Calculated properties

Ge2Sb4SeTe7 (space group Pm), neutral Se-on-Sb antisite (site 1 of 4), 28-atom cell, from the pure elements; r2SCAN+rVV10; defect formation energy 0.80 eV
cubic RhNb₃ (space group Pm3̄n); DFT-LDA; average volume per atom 16.4 Å³ per atom; vs experiment: volume = 16.73 Å³/atom (diffraction)
hexagonal SnMn₃ (space group P6₃/mmc), (101̄0) surface plane, 13.9 Å thick; HSE; magnetization M 2.71 μB per atom
trigonal Bi₂NiTi₆ (space group P31m), Niᵢ×, relative to the pure elements, supercell of 27 atoms; HSE (remark: doubtful: it includes the strain energy of another functional's geometry); defect formation energy 0.01 eV
rhombohedral PdPt₆La₂B (space group R3̄m); HSE; average DOS within approximately ±0.4 eV of the Fermi level 0.441 states/eV per atom
triclinic Sn₃ZrSSe₇ (space group P1), Se(Sn)× (site 1 of 3), relative to the pure elements, supercell of 24 atoms; r2SCAN+rVV10+SOC (remark: doubtful: it includes the strain energy of another functional's geometry); defect formation energy 1.96 eV
tetragonal Fe₄ScSi₂ (space group P4₂/mnm), Fe(Si)×, relative to the pure elements, supercell of 28 atoms; r²SCAN (remark: doubtful: it relaxed to a cell whose proportions differ from the given one's by over 8%); defect formation energy 2.01 eV
tetragonal CrVTa₂ (space group P4/mmm); HISS; calculated energy gap 0.00 eV
Bi₂InPd₆, slab model of the (101̄0) surface, ~13 Å thick, indexed on the ordered crystal's axes, outermost Pd replaced by Ni; r²SCAN; average DOS within approximately ±0.2 eV of the Fermi level 0.469 states/eV per atom
VHf2NbC4 (space group C2/m); r²SCAN (remark: doubtful: it includes the strain energy of another functional's geometry); ΔHf -0.86 eV atom⁻¹
orthorhombic Zn₃CdCsAs₃ (space group Pmm2), Cdᵢ×, relative to the pure elements, supercell of 32 atoms; optPBE-vdW (remark: doubtful: it includes the strain energy of another functional's geometry); defect formation energy 2.31 eV
monoclinic Al₅Ni₂Co₂Ru (space group Cm); PBEsol+DMFT; calculated energy gap 0.00 eV
rhombohedral NbTaTi₂C₃ (space group R3m), Nbᵢ×, relative to the pure elements, supercell of 28 atoms; PET-MAD-S 1.6 (machine-learned potential) (remark: doubtful); defect formation energy 5.34 eV
Zn5S3Se2 (space group Imm2), (100) surface, 3.9 Å film; N12; VBM depth below vacuum 5.88 eV
orthorhombic thallium(III) fluoride (space group Pnma), (010) surface plane, 3.5 Å thick; vdW-DF-cx (remark: doubtful: it includes the strain energy of another functional's geometry); surface energy γ 0.44 J m-2
monoclinic HfSc₂Ca₃As₆ (space group C2/m), (010) surface plane, 5.9 Å thick; r2SCAN+SOC; work function φ 4.05 eV
LiLa2FeO6 (space group R-3), S substituting for O, 1 in 24; RS-DDH (remark: not the ground state); calculated largest gap near EF 1.841 eV; calculated energy separation between the highest filled and lowest empty states 1.841 eV; total spin moment ms of the cell 12 μB; maximum local spin moment 2.731 μB
orthorhombic Y₃SbO₇ (space group Cmcm), Hf(Y) (8-fold site), site fraction 1/12; GGA-PBEsol; maximum local spin moment 0.166 μB
rhombohedral CuBa (space group R3̄m); HSE; average DOS within approximately ±0.4 eV of the Fermi level 0.637 states/eV per atom
cubic Tl₂ScLiF₆ (space group Fm3̄m); r²SCAN; a 8.334 Å
orthorhombic NiYGeSi (space group Cmcm), (001) surface plane, 4.0 Å thick; r²SCAN; mean NN distance 2.476 Å; geometric slab thickness excluding atomic radii 2.229 Å; minimum interatomic distance 2.262 Å
monoclinic Ga₃In₃P₂As₄ (space group Pm); optB86b-vdW (remark: doubtful: it includes the strain energy of another functional's geometry); alloy formation enthalpy from the Pm parent compounds In₃PAs₂ and Ga₃PAs₂ 22.04 meV atom⁻¹
monoclinic Ag₂Ca₃F₈ (space group P2/m), (100) surface plane, 6.7 Å thick; HSE; mean NN distance 2.262 Å; geometric slab thickness excluding atomic radii 4.845 Å; minimum interatomic distance 2.252 Å
rhombohedral Cr₄V₃ (space group R3m); r2SCAN+rVV10 (remark: doubtful: it includes the strain energy of another functional's geometry); ΔHf 0.07 eV atom⁻¹